inverse Heusler CoMn<sub>2</sub>Si [F-43m, cubic]; DFT (PBE); elastic constant C<sub>12</sub> 179.0 GPa; elastic constant C<sub>44</sub> 151.9 GPa; largest atomic spin magnetic moment 2.529 μ_B; Poisson's ratio (Voigt–Reuss–Hill average) 0.297; longitudinal wave velocity of the polycrystalline aggregate 6.906 km s⁻¹; S-wave velocity of the polycrystalline material 3.713 km s⁻¹
RhCoAl2 [P4/mmm]; DFT (PBE); elastic constant C<sub>12</sub> 129.7 GPa; elastic constant C<sub>13</sub> 125.0 GPa; elastic constant C<sub>33</sub> 317.8 GPa; elastic constant C<sub>44</sub> 122.0 GPa; largest atomic spin magnetic moment 0.308 μ_B; Poisson's ratio (Voigt–Reuss–Hill average) 0.258
L10 NiCo; r2SCAN meta-GGA; elastic constant C<sub>12</sub> 63.94 GPa; elastic constant C<sub>13</sub> 156.7 GPa; elastic constant C<sub>33</sub> 346.7 GPa; elastic constant C<sub>44</sub> 145.8 GPa; largest atomic spin magnetic moment 1.937 μ_B; Poisson's ratio (Voigt–Reuss–Hill average) 0.319 [expt.: NiCo (alloy, Fm-3m): ordered moment 1.8 μB (for Co, neutron diffuse scattering)]
L12 FePd<sub>3</sub>; DFT (PBE); elastic constant C<sub>12</sub> 142.0 GPa; elastic constant C<sub>44</sub> 92.14 GPa; largest atomic spin magnetic moment 3.250 μ_B; Poisson's ratio (Voigt–Reuss–Hill average) 0.325; longitudinal wave velocity of the polycrystalline aggregate 4.954 km s⁻¹; S-wave velocity of the polycrystalline material 2.521 km s⁻¹ [expt.: C44 90 GPa (L12 ordered (Cu3Au type), 80 K), ordered moment 2.7 μB (Cu3Au type, for Fe)]
Al<sub>2</sub>PtTi [Fm-3m, cubic]; DFT (PBEsol); elastic constant C<sub>12</sub> 129.9 GPa; elastic constant C<sub>44</sub> 84.67 GPa; largest atomic spin magnetic moment 1.290 μ_B; Poisson's ratio (Voigt–Reuss–Hill average) 0.329; longitudinal wave velocity of the polycrystalline aggregate 5.260 km s⁻¹; S-wave velocity of the polycrystalline material 2.653 km s⁻¹
face-centered cubic Co; r2SCAN meta-GGA; elastic constant C<sub>12</sub> 175.4 GPa; elastic constant C<sub>44</sub> 168.3 GPa; largest atomic spin magnetic moment 1.892 μ_B; Poisson's ratio (Voigt–Reuss–Hill average) 0.282; longitudinal wave velocity of the polycrystalline aggregate 6.297 km s⁻¹; S-wave velocity of the polycrystalline material 3.470 km s⁻¹ [expt.: C12 160 GPa (298 K), C44 92 GPa (298 K), Poisson's ratio 0.337 (β (fcc), 298 K); Co (P63/mmc): longitudinal speed of sound 5.73 km/s (298 K), transverse speed of sound 3000 m/s, or 3 km/s; Co (cubic close-packed (fcc), nanocrystalline, Fm-3m): ordered moment 1.8 μB (film, 21.6 nm, for Co, 300 K, SQUID magnetometry)]
bcc Fe [Im-3m, cubic]; DFT (PBEsol); elastic constant C<sub>12</sub> 166.2 GPa; elastic constant C<sub>44</sub> 125.4 GPa; largest atomic spin magnetic moment 2.084 μ_B [expt.: C12 141 GPa (α, single crystal), C44 118 GPa (bcc, single crystal, 298 K), ordered moment 2.2 μB (for Fe, polarized neutron diffraction)]
Ni [Fm-3m, cubic]; DFT (PBEsol); elastic constant C<sub>12</sub> 183.7 GPa; elastic constant C<sub>44</sub> 152.3 GPa; largest atomic spin magnetic moment 0.708 μ_B; free-carrier plasma energy averaged over all directions 7.409 eV; (ρλ)_avg over directions 3.874 10⁻¹⁶ Ω m²; Poisson's ratio (Voigt–Reuss–Hill average) 0.292 [expt.: C12 147.3 GPa (single crystal, 293 K, adiabatic), C44 124.2 GPa (single crystal, 298 K), ordered moment 0.62 μB (for Ni, neutron scattering), plasma energy 4.9 eV, Poisson's ratio 0.31 (polycrystal, 295 K); Ni (Fm-3m): product of resistivity and mean free path 18.3 10⁻¹⁶ Ω m² (film, 295 K, by Fuchs' model, Fuchs-Sondheimer fit of resistivity against thickness)]